Calculated properties

compound & space group & method & remark & theoretical electronic band gap [eV] & lab value \\
\hline
YBe2VN4 & I-42m & DFT-HSE06 & - & 3.35 & - \\
ordered SnSe$_{0.5}$S$_{0.5}$ & R3m, #160 & DFT-HSE06 & - & 0.35 & - \\
rock-salt stannous selenide & - & DFT-HSE06 & without spin-orbit coupling & 0.00 & SnSe (orthorhombic GeS type, Pnma): band gap 0.9 eV \\
PbBaCs$_{2}$Cl$_{6}$ & P2$_{1}$/c, #14 & DD-r²SCANH with spin-orbit coupling & - & 6.08 & - \\
gadolinium tungstate (Gd$_{2}$W$_{3}$O$_{12}$) & Pbcn, #60 & DFT-HSE06 & - & 6.19 & - \\
BaSbF & P2$_{1}$/m, #11 & DFT-r2SCAN & - & 0.00 & - \\
gallium mononitride (GaN) & P3m1, #156 & DFT-HSE06 & - & 2.47 & GaN (P63mc): band gap 3.4 eV (bulk) \\
ZnPdO2 & P42/mmc & DFT-HSE06 & - & 2.01 & - \\
KNa$_{4}$Ca$_{4}$As$_{4}$O$_{16}$F & I$\bar{4}$, #82 & DFT-HSE06 & - & 5.73 & - \\
AuCu$_{4}$Ca & P$\bar{6}$m2, #187 & DFT-r2SCAN & - & 0.00 & - \\
RbBa4Zr4N8F & P4/nmm & DFT-HSE06 & - & 0.48 & - \\
WTeSe & C2/m, #12 & HSE06+D3 & - & 0.00 & - \\
Fe2Ir & Cmcm & DFT-r2SCAN & - & 0.00 & - \\
Cs2TlNiO3 & P-1 & r²SCAN+U & - & 1.61 & - \\
corundum-type Ta$_{2}$Mg$_{4}$O$_{9}$ & - & DFT-r2SCAN & - & 4.83 & - \\
CuLuO$_{2}$ & R$\bar{3}$m, #166 & DFT-HSE06 & - & 3.91 & - \\